DFT results

InGaAl4P6 (space group P3m1)
functional: DFT (PBEsol)
remark: doubtful
average electronic part of the relative permittivity: 9.078
κl,avg (300 K): 29.68 W/m-K
κ_lat ⊥ c at 300 K: 37.47 W/m-K
c-axis component of the lattice thermal conductivity tensor at 300 K: 14.09 W/m-K
lattice thermal conductivity (κxx + κyy + κzz)/3 at 300 K with one isotope per element: 29.91 W/m-K
zero-frequency electronic refractive index (directional average): 3.013

RbAuSe (space group Cmcm)
functional: hybrid DFT (HSE06)
E_form: -0.83 eV per atom

L10 NiFe (space group P4/mmm)
functional: DFT (PBEsol)
remark: without LO-TO splitting
highest-frequency Γ mode without LO–TO splitting: 301 cm⁻¹

TlPdF3 (space group Pm-3m)
functional: hybrid DFT (HSE06)
calculated band gap: 0.00 eV

beta-NaFeO2-type ZnGeN2, +1.5% (001) biaxial strain
functional: SOGGA11
calculated minimum vertical band gap: 1.988 eV
experiment: unstrained ZnGeN2 (Pna21): band gap 3.2 eV (powder, diffuse reflectance at room temperature)

Cs5AuO2Te (space group P4/mmm)
functional: PET-OMat-S (machine-learned potential)
elastic constant C44: 4.36 GPa
Voigt-Reuss-Hill Poisson ratio ν_VRH: 0.320
polycrystalline longitudinal elastic wave velocity vl: 2.409 km s⁻¹
vt (polycrystal): 1.240 km s⁻¹
elastic Debye temperature θD: 120.2 K

Y3Au2In (space group P4/mmm), -2% (100) biaxial strain
functional: DFT (PBEsol)
minimum optical phonon frequency ω_min at the Γ point (imaginary modes negative): 48.24 cm⁻¹

ordered In0.2Ga0.8Sb (space group I-4m2)
functional: DFT (LDA)
calculated band gap: 0.00 eV

α-VIr, -2.4% uniaxial strain parallel to [010]
functional: SG4
density of electronic states g(E) within roughly 0.2 eV on either side of the Fermi level: 0.690 states/eV per atom
average electron speed at the Fermi level: 2.837 10⁵ m/s
strain energy: 7.176 meV atom⁻¹
uniaxial normal stress (compression negative): -7.000 GPa

TlSbTeO6 (space group P312)
functional: DFT (r2SCAN)
cell parameter a: 5.261 Å
c: 6.278 Å
theoretical density: 6.066 g/cm^3
mean distance to the closest neighbouring atom: 2.053 Å
smallest first-neighbour distance of tellurium: 1.944 Å
longest Te–X distance (X = first-shell neighbor): 1.944 Å

Cu2In2Sb (space group P-3m1)
functional: hybrid DFT (HSE06)
calculated band gap: 0.00 eV

Ti8Ni2AgPd (space group I4/mmm)
functional: MACE-MPA-0 (machine-learned potential)
V/N: 15.7 Å³ per atom

CuYSn (space group P63mc)
functional: DFT (r2SCAN)
V/N: 21.5 Å³ per atom

Li2HgPbO4 (space group I-42m)
functional: SevenNet-0 (machine-learned potential)
remark: doubtful: it relaxed to a cell whose proportions differ from the given one's by over 8%
E_form: -1.15 eV per atom

ordered Mg0.2Zn0.8Se (space group R3m)
functional: PET-MAD-S 1.6 (machine-learned potential)
isotropic shear modulus μ (Hill approximation): 26.38 GPa
Hill Young's modulus EH: 68.63 GPa
elastic constant C11: 99.16 GPa
elastic constant C12: 38.66 GPa
elastic constant C13: 33.26 GPa
elastic constant C33: 107.7 GPa

Na2HgSiS4 (space group I-42m), -4.5% uniaxial deformation along [110], cell otherwise fixed
functional: hybrid DFT (HSE06)
calculated band gap: 2.39 eV